Formula; Space group; experimental value; Functional; Result
potassium beryllium tin telluride (K₂BeSnTe₄); I-42m, tetragonal; -; PBE0; "theoretical minimum vertical gap between the valence and conduction bands 2.45 eV; volumetric mass density 4.55 g/cm3; energy above the convex hull of competing phases 34 meV per atom"
sulvanite Cu₃NbTe₄; P-43m, cubic; -; r²SCAN; theoretical minimum vertical gap between the valence and conduction bands 1.57 eV
Si2BP; I-42d; -; HSE; "theoretical minimum vertical gap between the valence and conduction bands 0.94 eV; volumetric mass density 2.69 g/cm3; energy above the convex hull of competing phases 48 meV per atom"
barium orthotellurate (Ba₃TeO₆); R-3, rhombohedral; -; r2SCANh; "theoretical minimum vertical gap between the valence and conduction bands 5.42 eV; theoretical band gap with SOC 5.19 eV; volumetric mass density 6.22 g/cm3; energy above the convex hull of competing phases 17 meV per atom"
ZnSn(BO₃)₂; R-3, rhombohedral; -; HSE; "theoretical minimum vertical gap between the valence and conduction bands 5.58 eV; theoretical band gap with SOC 5.17 eV; volumetric mass density 5.18 g/cm3; energy above the convex hull of competing phases 32 meV per atom"
In4SnSe8; R3m; -; HSE; theoretical minimum vertical gap between the valence and conduction bands 0.58 eV
ordered CdSe₀.₅S₀.₅; I-42d, tetragonal; -; HSE06+D3; "theoretical minimum vertical gap between the valence and conduction bands 1.85 eV; volumetric mass density 5.35 g/cm3; energy above the convex hull of competing phases 3 meV per atom"
Cu₂MgSiSe₃S; Cm, monoclinic; -; HSE; theoretical minimum vertical gap between the valence and conduction bands 2.22 eV
lead titanium oxide (Pb₃Ti₂O₇); Imm2, orthorhombic; -; r²SCAN; theoretical minimum vertical gap between the valence and conduction bands 3.02 eV
Sc3AlO6; R-3; -; r2SCAN0; "theoretical minimum vertical gap between the valence and conduction bands 7.51 eV; volumetric mass density 3.95 g/cm3; energy above the convex hull of competing phases 1 meV per atom"
AlMo2O6; P42/mnm; -; HSE; "theoretical minimum vertical gap between the valence and conduction bands 1.10 eV; volumetric mass density 5.76 g/cm3"
chalcostibite CuSbS2; Pnma; smallest direct gap 1.6 eV (300 K, optical absorption), band gap 1.4 eV (powder, diffuse reflectance); HSE; "theoretical minimum vertical gap between the valence and conduction bands 1.68 eV; theoretical band gap with SOC 1.61 eV"
SrGa(BO₃)F₂; P-62c, hexagonal; -; HSE; theoretical minimum vertical gap between the valence and conduction bands 7.39 eV
BaY2ZnO5; Pnma; -; HSE; theoretical minimum vertical gap between the valence and conduction bands 4.72 eV
strontium gallium oxide (Sr₃Ga₄O₉); Cmm2, orthorhombic; -; HSE; "theoretical minimum vertical gap between the valence and conduction bands 4.23 eV; volumetric mass density 4.87 g/cm3; energy above the convex hull of competing phases 11 meV per atom"
sodium mercury fluoride (Na₂HgF₆); Pnnm, orthorhombic; -; HSE; theoretical minimum vertical gap between the valence and conduction bands 3.19 eV